Calculated properties

Ca₃O(OH)₄ (P3̄m1) by HSE06 -> calculated band-gap energy 5.62 eV
ZrI₃ (Pmmn) by HSE06 -> calculated band-gap energy 0.87 eV
CsBeTaO₄ (F4̄3m) by HSE06 -> calculated band-gap energy 5.82 eV
ordered Hf₀.₅Zr₀.₅I₃ (Pmm2) by HSE06 -> calculated band-gap energy 0.19 eV
Cu3SbSe3 (Pnma) by HSE06 -> calculated band-gap energy 1.28 eV [lab value: optical gap 0.95 eV (roughly, from a Tauc plot for an indirect gap, at room temperature, by optical absorption, on a powder)]
La₄Mg₂PdAl₃ (Immm) by r²SCAN -> calculated band-gap energy 0.00 eV
BiF₃ (Pnma) by HSE06 -> calculated band-gap energy 6.16 eV
InMoF₆ (Imma) by PBEsol -> calculated band-gap energy 0.83 eV
SrZn₂ (Fd3̄m) by r²SCAN -> calculated band-gap energy 0.00 eV
MnCl₂ (P2/m) by PBE -> calculated band-gap energy 1.86 eV
LiMg₂H₅ (Cmcm) by r²SCAN -> calculated band-gap energy 3.96 eV
RbKMg2F6 (Fm-3m) by DD-r2SCANH with spin-orbit coupling -> calculated band-gap energy 13.31 eV